InB3P4 (R3m), at 10 GPa
functional: r2SCAN
a-axis length: 3.094 angstrom
cell parameter along the c axis: 38.63 angstrom
mass per unit volume: 4.218 g/cm^3
mean distance to the closest neighbouring atom: 1.989 angstrom
d$_{avg}$ (P site to first-shell neighbours): 1.908 angstrom

SrPb$_5$Te$_6$ (C2/m, No. 12), at 4.5 gigapascals
functional: r2SCAN
a-axis length: 7.812 angstrom
b-axis length: 13.52 angstrom
cell parameter along the c axis: 7.808 angstrom
mass per unit volume: 8.067 g/cm^3
mean distance to the closest neighbouring atom: 3.175 angstrom
minimum first-shell distance around Te: 3.165 angstrom

HfTaNi$_4$Si$_4$ (Cmmm, No. 65), at 15 gigapascals
functional: r2SCAN
a-axis length: 5.023 angstrom
b-axis length: 9.648 angstrom
cell parameter along the c axis: 5.019 angstrom
mass per unit volume: 9.646 g/cm^3
mean distance to the closest neighbouring atom: 2.306 angstrom
minimum first-shell distance around Ta: 2.748 angstrom

SrYPt$_2$Zn$_2$ (P$\bar{3}$m1, No. 164)
functional: r2SCAN
a-axis length: 4.399 angstrom
cell parameter along the c axis: 7.789 angstrom
mass per unit volume: 8.870 g/cm^3
mean distance to the closest neighbouring atom: 2.756 angstrom

monoclinic gallium(III) sulfide (Cc, No. 9), at 4 gigapascals
functional: r2SCAN
a-axis length: 10.86 angstrom
b-axis length: 6.264 angstrom
cell parameter along the c axis: 6.919 angstrom
mass per unit volume: 3.881 g/cm^3
volume change: -8.239 %
experimental value: Ga2S3 (Cc) at ambient pressure: density 3.75 g/cm³; Ga2S3 (monoclinic alpha'-Ga2S3, Cc): a = 11.127, b = 6.412, c = 7.038 Å (300 K, powder XRD, on the paper's own axes)

manganese aluminum boride MAB phase
functional: r2SCAN
a-axis length: 2.868 angstrom
b-axis length: 11.04 angstrom
cell parameter along the c axis: 2.813 angstrom
mass per unit volume: 5.908 g/cm^3
mean distance to the closest neighbouring atom: 1.994 angstrom
minimum first-shell distance around Mn: 2.112 angstrom
experimental value: a = 2.919, b = 11.06, c = 2.901 Å (orthorhombic Fe2AlB2-type MAB phase, ceramic, XRD Rietveld refinement, on the paper's own axes)

TiZn$_2$Si (P4/mmm, No. 123), -1% isotropic strain within the (001) plane
functional: r2SCAN
a-axis length: 3.720 angstrom
cell parameter along the c axis: 3.995 angstrom
mass per unit volume: 6.209 g/cm^3
mean distance to the closest neighbouring atom: 2.631 angstrom
minimum first-shell distance around Si: 2.631 angstrom
distance from silicon to the furthest atom in its first coordination sphere: 2.729 angstrom

AlB$_3$As$_4$ (R3m, No. 160)
functional: r2SCAN
a-axis length: 3.525 angstrom
cell parameter along the c axis: 35.33 angstrom
mass per unit volume: 4.707 g/cm^3
mean distance to the closest neighbouring atom: 2.111 angstrom
minimum first-shell distance around As: 2.072 angstrom
distance from arsenic to the furthest atom in its first coordination sphere: 2.307 angstrom

B$_3$PAsSb (P3m1, No. 156), -2.25% isotropic strain within the (0001) plane
functional: r2SCAN
a-axis length: 3.364 angstrom
cell parameter along the c axis: 8.504 angstrom
mass per unit volume: 5.181 g/cm^3
mean distance to the closest neighbouring atom: 2.024 angstrom
minimum first-shell distance around P: 1.918 angstrom
distance from phosphorus to the furthest atom in its first coordination sphere: 2.040 angstrom

Na$_2$ThAs$_2$ (P$\bar{3}$m1, No. 164), -1.2% isotropic strain within the (11$\bar{2}$0) plane
functional: HSE06
a-axis length: 4.441 angstrom
cell parameter along the c axis: 7.501 angstrom
mass per unit volume: 5.493 g/cm^3
mean distance to the closest neighbouring atom: 2.896 angstrom
minimum first-shell distance around Na: 2.871 angstrom
distance from sodium to the furthest atom in its first coordination sphere: 3.158 angstrom

γ''-NbNi3 (I4/mmm), +1% uniaxial strain along [001]
functional: r2SCAN
a-axis length: 3.594 angstrom
cell parameter along the c axis: 7.489 angstrom
mass per unit volume: 9.233 g/cm^3
mean distance to the closest neighbouring atom: 2.542 angstrom
minimum first-shell distance around Ni: 2.542 angstrom
distance from nickel to the furthest atom in its first coordination sphere: 2.595 angstrom
experimental value: unstrained NbNi3 (γ'' (body-centred tetragonal), I4/mmm): a = 3.624, c = 7.406 Å

Zr2Cd (I4/mmm)
functional: r2SCAN
a-axis length: 3.094 angstrom
cell parameter along the c axis: 13.95 angstrom
mass per unit volume: 7.333 g/cm^3
mean distance to the closest neighbouring atom: 3.094 angstrom

Zr$_3$Pt$_2$PdZn$_3$ (P$\bar{6}$2m, No. 189)
functional: r2SCAN
a-axis length: 7.179 angstrom
cell parameter along the c axis: 3.495 angstrom
mass per unit volume: 10.29 g/cm^3
mean distance to the closest neighbouring atom: 2.674 angstrom

IrCu$_2$Al$_4$ (Cmmm, No. 65)
functional: r2SCAN
a-axis length: 6.079 angstrom
b-axis length: 8.087 angstrom
cell parameter along the c axis: 4.079 angstrom
mass per unit volume: 7.076 g/cm^3
mean distance to the closest neighbouring atom: 2.525 angstrom

PbCd4Te2Se3 (Cm)
functional: PBEsol
a-axis length: 22.19 angstrom
b-axis length: 4.491 angstrom
cell parameter along the c axis: 6.472 angstrom
mass per unit volume: 6.033 g/cm^3
mean distance to the closest neighbouring atom: 2.693 angstrom
β (conventional cell): 101.3 deg

Ti$_2$V$_2$Mn (I4/mmm, No. 139)
functional: PBEsol
a-axis length: 3.012 angstrom
cell parameter along the c axis: 15.00 angstrom
mass per unit volume: 6.164 g/cm^3
mean distance to the closest neighbouring atom: 2.509 angstrom
avg. distance from V to its 14 NNs: 2.779 angstrom